Q: What does DFT (PBEsol) give for silver copper sulfide (AgCuS) [P4/nmm] (12 GPa)?
A: The V/N is 14.0 Å3/atom.
Measurements on AgCuS (Pmc21) at ambient pressure find a volume of 17.58 Å³/atom (13 K, diffraction).

Task: estimate the EAM (force field) result for Fe2Co3Ni [P3m1] (+1.5% biaxial strain in the (11-20) plane).
Answer: V/N 11.5 Å3/atom

Task: estimate the MACE-MPA-0 (machine-learned potential) result for niobium nitride (Nb₅N₆) [P6₃/mcm] (biaxially strained by -3% in the (0001) plane).
Answer: V/N 10.9 Å3/atom
Experimentally, unstrained Nb5N6 (P63/mcm) has a volume of 11.02 Å³/atom (diffraction).

Task: estimate the DFT (PBEsol) result for Hg₂Nb₂O₇ pyrochlore.
Answer: V/N 13.0 Å3/atom

Task: estimate the DFT (PBEsol) result for HgZnS2 [P3m1].
Answer: V/N 22.2 Å3/atom

Q: What does PET-OMAD-S (machine-learned potential) give for SrGeTeS₆ [P-31c]?
A: The V/N is 24.4 Å3/atom.

Q: What does PET-OMat-S (machine-learned potential) give for silver copper tantalum oxide (AgCuTa₂O₆) [R32] (ε_[0001] = +1%, uniaxial)?
A: The V/N is 11.9 Å3/atom.

Q: What does PET-MAD-S 1.6 (machine-learned potential) give for cesium rubidium bismuth fluoride (Cs₂RbBiF₆) [Fm-3m]?
A: The V/N is 23.6 Å3/atom.
In experiments on it, the volume is 22.96 Å³/atom (diffraction).